r2SCAN+rVV10 predicts that HgTlFCl$_2$ in P2$_1$/m has a mean atomic volume of 24.6 Å^3/atom.

PET-OMAD-S (machine-learned potential) gives SnPb$_5$S$_4$Se$_2$ in P$\bar{3}$m1 a mean atomic volume of 26.2 Å^3/atom.

PBEsol gives ScPt2Ag in P4/mmm a mean atomic volume of 16.4 Å^3/atom.

When PbO2 (P42/mnm) is measured, the volume is 13.88 Å³/atom (diffraction). BEEF-vdW gives pyrite-type PbO2 in Pa-3 a mean atomic volume of 13.7 Å^3/atom.

MACE-MPA-0+D3(BJ) (machine-learned potential) predicts that SnGeHfO6 in P312 has a mean atomic volume of 11.3 Å^3/atom.

PBEsol gives Ba$_2$Sb$_2$S$_5$ in P2$_1$/c a mean atomic volume of 27.4 Å^3/atom.

r2SCAN+rVV10 predicts that 2H-tungsten ditelluride in P6$_3$/mmc has a mean atomic volume of 25.8 Å^3/atom.

HSE06 gives Pd$_2$NiMg$_3$ in P4/mmm a mean atomic volume of 15.1 Å^3/atom.

PET-OMAD-S (machine-learned potential) predicts that MgPb3Sn2Te6 in P3m1 has a mean atomic volume of 31.3 Å^3/atom.

r²SCAN gives HgCuAgSiS$_4$ in I$\bar{4}$ a mean atomic volume of 20.7 Å^3/atom.

optPBE-vdW predicts that Sc2Co3Ga in R-3m (at 2.5 GPa) has a mean atomic volume of 14.0 Å^3/atom.

PET-MAD-S 1.6+D3(BJ) (machine-learned potential) gives HfSnO4 in Cmmm (at 7.5 GPa) a mean atomic volume of 11.9 Å^3/atom.

SOGGA predicts that BaCo2Ge2 in I4/mmm has a mean atomic volume of 18.5 Å^3/atom.

PET-OMat-S (machine-learned potential) gives BaCaMo4O8 in Amm2 (remark: doubtful: it relaxed to a cell whose proportions differ from the given one's by over 8%) a mean atomic volume of 13.5 Å^3/atom.

MACE-MPA-0 (machine-learned potential) predicts that NaLiZnO2 in P3m1 has a mean atomic volume of 11.3 Å^3/atom.

PBEsol predicts that SnInCuMg in P3m1 has a mean atomic volume of 21.6 Å^3/atom.

PBEsol gives TiIrPt2 in P4/mmm a mean atomic volume of 14.5 Å^3/atom.

r²SCAN predicts that CuTbP$_2$ in I$\bar{4}$m2 has a mean atomic volume of 17.6 Å^3/atom.

As measured, InN (P63mc) has a volume of 15.39 Å³/atom (diffraction). PBEsol predicts that cubic indium nitride has a mean atomic volume of 15.4 Å^3/atom.

When CoSb3 (Im-3) is measured, the volume is 23.05 Å³/atom (diffraction). LDA gives skutterudite cobalt triantimonide a mean atomic volume of 22.5 Å^3/atom.

r²SCAN gives BeCs$_4$Sb$_2$ in R$\bar{3}$m a mean atomic volume of 50.9 Å^3/atom.

PET-OMat-S (machine-learned potential) gives Ge5Se4Te in Immm a mean atomic volume of 23.6 Å^3/atom.

PBEsol gives GaBiO$_3$ in Cm a mean atomic volume of 12.9 Å^3/atom.

HISS gives Zn$_4$Au$_4$AgMgBa$_2$ in C2/m a mean atomic volume of 22.8 Å^3/atom.